trigonal ordered Si0.5Ge0.5 in P3m1, at p = 4.5 GPa by PET-OMAD-S (machine-learned potential) (remark: without LO-TO splitting) → highest-frequency Γ mode without LO–TO splitting 424 cm^-1 [experiment: Si0.5Ge0.5 (diamond-type random alloy, Fd-3m): highest zone-centre phonon 490 cm⁻¹ (film, 300 K, Raman scattering)]
hexagonal AgYO2 in P6_3/mmc by r2SCAN (remark: without LO-TO splitting) → highest-frequency Γ mode without LO–TO splitting 650 cm^-1
CsOsF6 in R-3m by HSE12 (remark: without LO-TO splitting) → highest-frequency Γ mode without LO–TO splitting 703 cm^-1
trigonal RhKSe2 in P-3m1, in the KRhS2 lattice by HSE06 (remark: without LO-TO splitting) → highest-frequency Γ mode without LO–TO splitting 286 cm^-1
tetragonal cupric oxide (CuO) in P4_2/mmc, -1.6% uniaxial deformation along [100] by PBEsol (remark: without LO-TO splitting) → highest-frequency Γ mode without LO–TO splitting 540 cm^-1 [experiment: unstrained CuO (monoclinic (tenorite), C2/c): highest zone-centre phonon 625 cm⁻¹ (powder, 300 K, Raman spectroscopy)]
orthorhombic ordered Sn0.25Si0.75 in Pmmn, in the GeSi3 lattice by PET-OMAD-S (machine-learned potential) (remark: without LO-TO splitting) → highest-frequency Γ mode without LO–TO splitting 557 cm^-1
trigonal YLa2O3 in P-3m1, under biaxial strain of -1.2% in the (0001) plane by MACE-MPA-0 (machine-learned potential) (remark: without LO-TO splitting) → highest-frequency Γ mode without LO–TO splitting 347 cm^-1
orthorhombic PdCs2Te2 in Immm by PBEsol (remark: without LO-TO splitting) → highest-frequency Γ mode without LO–TO splitting 204 cm^-1
SiF4 in I-43m, at 4 GPa by rVV10 (remark: without LO-TO splitting) → highest-frequency Γ mode without LO–TO splitting 929 cm^-1
orthorhombic CsH2I in Pmmn by r2SCAN+D3(BJ) (remark: without LO-TO splitting) → highest-frequency Γ mode without LO–TO splitting 4347 cm^-1
tetragonal CdNaAsO4 in I-4 by r2SCAN+D4 (remark: without LO-TO splitting) → highest-frequency Γ mode without LO–TO splitting 831 cm^-1
monoclinic ScYRb2Se4 in P2/m, +2.4% uniaxial deformation along [001] by r2SCAN (remark: without LO-TO splitting) → highest-frequency Γ mode without LO–TO splitting 246 cm^-1
Zr5TiSn2 in I4/mmm, +3% shear strain between [001] and [110] by HSE06 (remark: without LO-TO splitting) → highest-frequency Γ mode without LO–TO splitting 201 cm^-1
trigonal RuInNaH6 in P312 by MACE-MPA-0 (machine-learned potential) (remark: without LO-TO splitting) → highest-frequency Γ mode without LO–TO splitting 1932 cm^-1
triclinic Bi3SbS4Br4 in P1, under biaxial strain of -1.2% in the (100) plane by rVV10 (remark: without LO-TO splitting) → highest-frequency Γ mode without LO–TO splitting 291 cm^-1
tetragonal FeCeGe3 in I4mm by PET-OMat-S (machine-learned potential) (remark: without LO-TO splitting) → highest-frequency Γ mode without LO–TO splitting 314 cm^-1